DFT results

Task: estimate the DFT (PBEsol) result for MgCdSe2 [P3m1].
Answer: electron effective mass 0.12 electron masses

Task: estimate the DFT (PBEsol) result for lanthanum aluminium oxide [P21/m].
Answer: electron effective mass 0.55 electron masses

Task: estimate the MS2 result for a free-standing 2D crystal of lead monosulfide.
Answer: electron effective mass 0.16 electron masses

Task: estimate the DFT (PBEsol) result for Ga2AlAs3 [Imm2] (+1.5% biaxial strain in the (001) plane).
Answer: electron effective mass 0.05 electron masses

Q: What does vdW-DF-cx give for α-gallium sesquioxide?
A: The electron effective mass is 0.22 electron masses.
In the lab, Ga2O3 (alpha (corundum, rhombohedral), R-3c) shows an electron mass of 0.297 m_e (film, in the basal plane, infrared ellipsometry).

Task: estimate the PBE+D3(BJ) result for CdSbSe3 [C2/m].
Answer: electron effective mass 0.11 electron masses

Task: estimate the r2SCAN meta-GGA result for TiSiO4 [P-6m2] (remark: doubtful).
Answer: electron effective mass 6.56 electron masses

Q: What does WC give for MgCdZn2O4 [P3m1]?
A: The electron effective mass is 0.14 electron masses.

Q: What does DFT (PBE) give for SnGeSi2O8 [P3m1]?
A: The electron effective mass is 0.68 electron masses.

Q: What does DFT (PBE) give for LiAlTi2O6 [Pmm2] (remark: doubtful: the cells may differ in a second way, such as a distortion that only some of them made, so their differences needn't come from the stated change)?
A: The electron effective mass is 2.05 electron masses.

Q: What does DFT (PBE) give for PIN [Pmm2]?
A: The electron effective mass is 0.45 electron masses.

Q: What does PW91 give for SrLaInO4 [I4mm]?
A: The electron effective mass is 0.77 electron masses.

Q: What does DFT (PBEsol) give for K2PbSnO3 [C2]?
A: The electron effective mass is 0.53 electron masses.

Q: What does DFT (PBEsol) give for Sc2AlGaN4 [P3m1] (-1.2% uniaxial strain along [1-100])?
A: The electron effective mass is 0.29 electron masses.

Q: What does SCC-DFTB (tight binding) give for hexagonal diamond (carbon)?
A: The electron effective mass is 0.51 electron masses.
When C (diamond, Fd-3m) is measured, the electron mass is 0.386 m_e (single crystal, conductivity, time-resolved cyclotron resonance).

Task: estimate the DFT (PBE) result for Li2TaNbO6 [C2] (+1.5% biaxial strain in the (001) plane, other dimensions held) (remark: doubtful).
Answer: electron effective mass 3.36 electron masses